compound	symmetry	system	theory	remark	result	experimental value
Lu4CO3	#65	(001) biaxial strain, ε = -3%	MACE-MPA-0 (machine-learned potential)	-	volume 12.9 Å³/atom	-
C4H8N2O3	#4	under an applied pressure of 3 GPa	HSE06+D3	-	calculated band gap 6.01 eV	C4H8N2O3 (P21) at ambient pressure: optical gap = 4.95 eV (powder, 300 K, optical absorption onset)
RhCoZnAl	#216	-	MACE-MPA-0 (machine-learned potential)	-	longitudinal speed of sound in a polycrystal 5.925 km/s; transverse speed of sound in a polycrystal 3.193 km/s; elastic Debye temperature 452.9 K	-
Hf3GaN2	Immm	-	SOGGA	-	density of states within about 0.2 eV of the Fermi level 0.276 states/eV per atom	-
HfCrN	#129	+2% [001] uniaxial strain, lateral dimensions fixed	HSE06	-	density of states within about 0.2 eV of the Fermi level 0.310 states/eV per atom; energy relative to the unstrained cell 6.337 meV/atom; uniaxial stress, positive in tension 8.174 GPa	-
N	#194	-	HSE06+D3	doubtful: two programs disagree under rev-vdW-DF2	lattice constant c 7.427 Å	a = 4.03, c = 6.59 Å (hexagonal, 39 K)
Nb5Mo4	#164	-	PET-OMat-S (machine-learned potential)	-	volume 17.1 Å³/atom	-
Ti2TaNbCo12	P4/mmm	+1.6% uniaxial strain along [100]	r²SCAN+rVV10	-	density of states within about 0.4 eV of the Fermi level 1.014 states/eV per atom	-
NiPS3	#12	+3% [100] uniaxial strain, lateral dimensions fixed	HSEsol	-	calculated smallest direct gap 2.818 eV; largest spin moment on one atom 1.490 μB	NiPS3 (C2/m): optical gap = 1.8 eV (roughly, the onset of absorption above weak d–d peaks, between 10 and 400 K, by spectroscopic ellipsometry, on a single crystal); unstrained NiPS3 (monoclinic layered honeycomb, C2/m): ordered moment = 1.05 μB (for Ni, quoted from earlier experiment)
Ga4Al2AsSb5	C2	-0.5% biaxial strain in the (001) plane	HSE06	-	longest distance from Sb to its first shell of neighbours 2.669 Å; strain normal to the (001) plane 0.360 %	-
Ta2NbN3	#174	(0001) biaxial strain, ε = +0.75%	PBEsol	-	density of states within about 0.2 eV of the Fermi level 0.111 states/eV per atom; energy relative to the unstrained cell 2.466 meV/atom; mean in-plane stress, positive in tension 4.901 GPa	-
Mg2La2Sb2N	I4/mmm	-	MACE-MPA-0 (machine-learned potential)	-	elastic constant C44 32.13 GPa; Poisson's ratio (Hill average) 0.249; longitudinal speed of sound in a polycrystal 4.452 km/s; transverse speed of sound in a polycrystal 2.574 km/s; elastic Debye temperature 292.9 K	-
Cs2MgSnTe4	#121	-	WC	-	formation energy -0.75 eV/atom	-
Fe3Co3Pt2	#69	(010) biaxial strain, ε = -1.5%	PBEsol	-	density of states within about 0.2 eV of the Fermi level 1.017 states/eV per atom; spin polarisation near the Fermi level -41.19 %; largest spin moment on one atom 2.702 μB; energy relative to the unstrained cell 5.140 meV/atom; mean in-plane stress, positive in tension -4.591 GPa	-
VP	#109	-	PBEsol+DMFT	-	largest lasting moment of a d shell in the paramagnet 0.097 μB; largest instantaneous moment of a d shell 1.841 μB; mass enhancement of the quasiparticles 1.235	-
Pt4CoAl5	#123	shear strain of +3% between the [001] and [100] directions	LDA	doubtful: the run may have ended in a false, metastable or unconverged electronic or spin state	spin polarisation near the Fermi level -4.96 %; largest spin moment on one atom 0.369 μB	-
TiNiCuAl	#164	-	RPA@r²SCAN	-	formation energy -0.40 eV/atom	-
PuCoC2	#38	-	r2SCAN	-	magnetic moment 1.23 μB/atom	-
Ni3SbI3	#6	-	PBEsol+DMFT	-	largest lasting moment of a d shell in the paramagnet 0.826 μB; largest instantaneous moment of a d shell 1.074 μB; mass enhancement of the quasiparticles 4.139	-
C4H2N2O4	#14	-	HSE06+D3(BJ)	-	calculated smallest direct gap 3.862 eV	-
Ta2GaC MAX phase	-	(0001) biaxial strain, ε = -1%	BLYP	-	volume 14.8 Å³/atom	-
Cd6ZnS2Se5	R3m	-3.6% biaxial strain in the (0001) plane	PBEsol	-	volume 25.3 Å³/atom	-
YAgSSe	#4	under an applied pressure of 6 GPa	MACE-MPA-0 (machine-learned potential)	-	volume 21.4 Å³/atom	-
Pb2TeS	#123	-	HSE06	-	calculated smallest direct gap 0.466 eV	-